DFT results

Crystal	Symmetry	Method	Remark	Formation energy from the elements [eV/atom]	expt.
cubic Ag-Au-Sn compound AgAu2Sn	F-43m	PBE	-	-0.03	-
EuFe4Co2Ge6	Cmcm	PBE+U	-	-0.20	-
M-YTaO4	C2/c	MACE-MPA-0 (machine-learned potential)	-	-3.43	formation enthalpy -2067 kJ/mol (powder, 298 K, oxide melt solution calorimetry)
hexagonal niobium phosphide Nb5P6	P63/mcm	rSCAN	doubtful: it includes the strain energy of another functional's geometry	-0.78	-